DFT results

| crystal | space group | system | experiment | theory | calculated E_g [eV] |
|---|---|---|---|---|---|
| cesium magnesium chloride CsMgCl3 | Pm-3m | same cell size and shape as CsCdCl3 | unstrained CsMgCl3 (P63/mmc): band gap 8.5 eV | GW (G0W0 from HSE06) | 6.86 |
| ordered Hf0.25Ti0.75O2 | C222 | - | - | hybrid DFT (HSE06) | 3.81 |